First-principles data

According to PBEsol+SOC, cubic Heusler Mn3Ge [Fm-3m] (remark: doubtful) has a calculated bandgap of 0.00 eV. Measurements on Mn3Ge (phase not stated) find a band gap of 0 eV (a metal, no gap). At the DFT-HSE06 level, CaSnTeO6 [P312] (+3% uniaxial strain along [1-100], other dimensions held) shows a calculated bandgap of 4.33 eV. According to DFT-r2SCAN, Y4SnBiS2 [P2/m] has a calculated bandgap of 0.00 eV. At the DFT-r2SCAN level, ScHOSe [P21/m] (on the lattice of LuHOSe) shows a calculated bandgap of 1.79 eV. According to PBEsol+SOC, Ni7FeB4 [Cmm2] (+1.5% shear strain between [001] and [010]) has a calculated bandgap of 0.00 eV. At the B1WC level, XeF2 [I4/mmm] (at 4 GPa) shows a calculated bandgap of 3.90 eV. At the DFT-HSE06 level, SnCa2O4 [Pbam] (-1.5% biaxial strain in the (010) plane) shows a calculated bandgap of 4.73 eV. Experiment gives unstrained SnCa2O4 (Pbam) a band gap of 5.05 eV. According to HISS, Hg2Zn5S7 [R3m] has a calculated bandgap of 1.83 eV. According to HSEsol, AlAsO4 [C2221] (-1% biaxial strain in the (001) plane) has a calculated bandgap of 6.14 eV. At the DFT-r2SCAN level, PtTi2SiGe [I4/m] shows a calculated bandgap of 0.00 eV. At the r2SCAN+SOC level, L21 SnCo2Mn shows a calculated bandgap of 0.00 eV. According to DFT-r2SCAN, PtMo2Se2Te4 [P-6m2] (-2% biaxial strain in the (0001) plane) has a calculated bandgap of 0.00 eV. At the LAK level, Cr2VTiN4 [Pmmm] (at 6 GPa) shows a calculated bandgap of 0.00 eV. According to AM05, AlZn3ScO6 [R3m] (at 1.5 GPa) has a calculated bandgap of 2.15 eV. According to DFT-HSE06, SrLi2GeSe4 [I-42m] (at 2 GPa) has a calculated bandgap of 2.20 eV. At the DFT-HSE06 level, Ti2PtNiSi2 [R3m] (-1.2% uniaxial strain along [11-20]) shows a calculated bandgap of 1.26 eV. According to rev-vdW-DF2, W3Se2Te4 [P3m1] (+0.8% uniaxial strain along [1-100]) has a calculated bandgap of 0.43 eV. At the HISS level, C4H10N2O4 [Pccn] (-1% biaxial strain in the (010) plane) shows a calculated bandgap of 7.96 eV. At the DFT (LDA) level, Zn2Rh3Ba [P6/mmm] (-1.2% biaxial strain in the (0001) plane) shows a calculated bandgap of 0.00 eV. According to SCAN, Sn3Si2 [R-3m] (+2% biaxial strain in the (0001) plane) has a calculated bandgap of 0.00 eV. At the DFT-HSE06 level, VGa3O7 [R3m] shows a calculated bandgap of 5.12 eV. According to ωB97X, 1T-HfSe2 [P-3m1] (+3.38% shear strain between [11-20] and [1-100]) has a calculated bandgap of 5.15 eV. As measured, unstrained HfSe2 (P-3m1) has a band gap of 1.1 eV. At the DFT (LDA) level, C6Cl2N2S4 [P21/c] (at 6 GPa) shows a calculated bandgap of 0.31 eV. According to HISS, C15H15N3O2 [P-1] (at 2 GPa) has a calculated bandgap of 2.05 eV.